DFT results

Calculations on SnCdAg4 (space group F-43m, No. 216) with r2SCAN meta-GGA yield a volume of 19.9 Å³ per atom.

Calculations on NiO2 (space group R-3m) with r²SCAN+U yield an energy of formation of -0.69 eV per atom.

With a photodiode's simulation (drift-diffusion, with HSE06's gap and AMSET on r²SCAN's bands), we obtain for hexagonal zinc telluride (space group P63mc, No. 186) (wavelength: 355, thickness: 2000, diameter: 50, bias: 3, gap: HSE06, bands: semilocal) a quantum efficiency at 355 nm of 100 %.

Calculations on Ti4V3SbO18 (space group P1) with r2SCAN meta-GGA yield a net moment of 0.00 μB per atom.

With r2SCAN meta-GGA, we obtain for Mg3Ta3Au4 (space group P4/mmm) an energy of formation of -0.37 eV per atom.

Calculations on TiFe2MnO6 (space group R3, No. 146) with r²SCAN+U yield a shear modulus of 82 GPa and a Young's modulus of 216 GPa.

Calculations on Ga10MgLiO16 (space group C2221, No. 20) (compare: mixture) with PBEsol against the same mixture relaxed again yield an energy in PBEsol above the mixture of its competing phases of 27 meV per atom.

Calculations on Hf4Al4C5 (space group P-6m2) with r2SCAN meta-GGA yield a calculated band gap of 0.00 eV.

Calculations on TiSe2 (space group R-3m) with r²SCAN+D4 yield a net moment of 0.00 μB per atom.

With r2SCAN meta-GGA, we obtain for MgCr2O4 (space group Fd-3m) (temperature: 300) (remark: without scattering by spins) a lattice thermal conductivity in its best direction at 300 K by the Boltzmann equation in r2SCAN of 54.87 W/(m K), a mean lattice thermal conductivity with one isotope of each element at 300 K by the Boltzmann equation in r2SCAN of 55.85 W/(m K), a lattice thermal conductivity along a at 300 K by the Boltzmann equation in r2SCAN of 54.87 W/(m K), a lattice thermal conductivity along b at 300 K by the Boltzmann equation in r2SCAN of 54.87 W/(m K) and a lattice thermal conductivity along c at 300 K by the Boltzmann equation in r2SCAN of 54.87 W/(m K).

Calculations on Zr5Ge3 (space group P63/mcm, No. 193) with linear response in r²SCAN yield an electron-phonon coupling λ of 0.27.

In the lab, CuFeO2 (R-3m) shows a highest zone-centre phonon of 692 cm⁻¹ (delafossite 3R rhombohedral, single crystal, 300 K, polarized micro-Raman). Calculations on rhombohedral cuprous ferrite with r²SCAN+U (remark: without LO-TO splitting) yield a top optical phonon of 687 cm⁻¹.

Calculations on Au2MgO4(100) (space group P21/c, No. 14) with r2SCAN meta-GGA yield an ionization potential of 5.83 eV.

With HSE06 hybrid DFT, we obtain for Bi2O2Se (space group I4/mmm) a calculated band gap of 1.14 eV.

Calculations on HgSe4 (space group P3121, No. 152) with r²SCAN+rVV10 yield a net moment of 0.00 μB per atom.

Calculations on LiNiSbO4 (space group Pmc21) with r²SCAN+U yield a calculated least direct gap of 2.01 eV.

With r²SCAN+rVV10, we obtain for BiAgOS (space group P4/nmm, No. 129) a bulk modulus of 92 GPa.

With MPB, on r²SCAN with the gap of HSE06, we obtain for barium tetraborate (space group Pmn21, No. 31) a shortest wavelength at which a waveguide's dispersion is anomalous of 463 nm.

In experiments on PdPS (Pbcn), the density is 5.23 g/cm³ (PdPS type, 298 K, X-ray density). Calculations on palladium phosphide sulfide (space group Pbcn, No. 60) with r²SCAN+rVV10 yield a density of 5.18 g/cm³, an energy above competing phases of -60 meV/atom and a cohesive energy of 4.20 eV/atom.

Experiment gives Bi2Mg2Ba (P-3m1) a density of 5.95 g/cm³ (Al2CaSi2 type, X-ray density). With r²SCAN+rVV10, we obtain for Bi2Mg2Ba (space group P-3m1, No. 164) a density of 5.93 g/cm³, an energy above competing phases of -98 meV/atom and a cohesive energy of 2.98 eV/atom.

Calculations on Ca2Hf5O12 (space group C2) with HSE06 hybrid DFT yield an energy of formation of -3.44 eV per atom.

Calculations on YSc2Au3Sb4 (space group I-42d) (temperature: 300) with Boltzmann equation in r²SCAN+rVV10 yield a mean lattice thermal conductivity at 300 K by the Boltzmann equation in r2SCAN of 1.03 W/(m K), a lattice thermal conductivity in its worst direction at 300 K by the Boltzmann equation in r2SCAN of 1.01 W/(m K), a ratio of the best direction's lattice thermal conductivity to the worst's at 300 K by the Boltzmann equation in r2SCAN of 1.04, a mean width of the phonons, as a share of their frequency, at 300 K by the Boltzmann equation in r2SCAN of 2.20 % and a share of the lattice thermal conductivity that is tunnelling between modes at 300 K by the Boltzmann equation in r2SCAN of 15.00 %.

With r²SCAN+rVV10, we obtain for Mg2ScS3 (space group P-3m1) a shear modulus of 60 GPa and a Young's modulus of 148 GPa.

When ZrSiO4 (phase not stated) is measured, the formation enthalpy is -2022.1 kJ/mol (298 K). With HSE06 hybrid DFT, we obtain for reidite (zirconium orthosilicate) an energy of formation of -3.21 eV per atom.